Compound & Space group & System & Method & Calculated band gap [eV] & measured \\
\hline
Y2CdZrO6 & P21/c & -1.5% uniaxial strain along [100] & HSE06@PBE & 3.55 & - \\
orthorhombic perovskite BTO & - & - & WC & 2.33 & BaTiO3 (P4mm): band gap = 3.25 eV \\
Al1 As3 B5 N3 & C2, No. 5 & - & r2SCAN+rVV10 & 1.16 & - \\
Ba1 Ca1 Hf2 O6 & P4/mmm, No. 123 & - & DFT (PBEsol) & 3.56 & - \\
manganese aluminate spinel & - & - & DFT (PBE) & 2.39 & - \\
Cl6 Cs1 Pt1 Rb1 & F-43m, No. 216 & at 6 GPa & HSE06@PBE & 2.84 & - \\
F3 Li2 Na1 & P2/m, No. 10 & +1% biaxial strain in the (010) plane & HSE06@PBE & 9.71 & - \\
hafnium titanate & P-42$_1$m, No. 113 & -1% uniaxial strain along [100] & B3LYP & 4.02 & HfTiO4 (orthorhombic, Pbcn): optical gap = 3.42 eV (film, annealed, indirect allowed transition, XPS Hf:Ti 0.38:0.62, optical absorption) \\
HfSSe & P3m1 & - & DFT (LDA) & 0.42 & - \\
HfSiO4 & Cmmm & +2.4% biaxial strain in the (100) plane, other dimensions held & DFT (r2SCAN) & 2.44 & unstrained HfSiO4 (amorphous): band gap = 6.0 eV \\
As2 Ca2 O1 Sr2 & Cmm2, No. 35 & - & DFT (r2SCAN) & 1.59 & - \\
STO & P4mm, No. 99 & - & hybrid DFT (HSE06) & 3.28 & SrTiO3 (Pm-3m): band gap = 3.26 eV (an indirect gap, at a low temperature, by optical absorption, on a single crystal) \\
aluminum nitride & - & -2% biaxial strain in the (0001) plane & GW (G0W0 from LDA) & 6.05 & unstrained AlN (P63mc): band gap = 6.1 eV \\
Mo2S3Se & P3m1 & - & HSE06@PBE & 1.18 & Mo2S3Se (alloy, P63/mmc): optical gap = 1.79 eV (1 layer, photoluminescence) \\
Ni4Si3Ge & Pm & -2.25% biaxial strain in the (010) plane, other dimensions held & RPBE & 0.00 & - \\
rutile titanium dioxide & P4$_2$/mnm, No. 136 & -1% biaxial strain in the (001) plane & HSEsol & 3.29 & unstrained TiO2 (rutile, P42/mnm): band gap = 3.05 eV (approximate) \\
defect chalcopyrite zinc thiogallate & - & -0.5% uniaxial strain along [100] & HSE06@PBE & 3.46 & - \\
β-silver telluride & P2$_1$/c, No. 14 & - & HSE03 & 0.00 & band gap = 0.02 eV \\
Au1 Ga3 & I4/mmm, No. 139 & - & r2SCAN+SOC & 0.00 & - \\
Cd2 F6 Zn1 & Immm, No. 71 & - & DFT (PBEsol) & 2.82 & - \\
Al2 As3 Ga2 P1 & Cm, No. 8 & - & DFT (r2SCAN) & 1.51 & - \\
Ge3 Si13 & Pm, No. 6 & +0.75% biaxial strain in the (001) plane & DFT (PBE) & 0.56 & - \\
Ba1 Mn1 O6 Sr1 W1 & F-43m, No. 216 & at 4 GPa & PBEsol+U & 0.00 & - \\
Mo1 Se1 Te1 & P-6m2, No. 187 & - & r2SCAN+D3(BJ) & 0.54 & - \\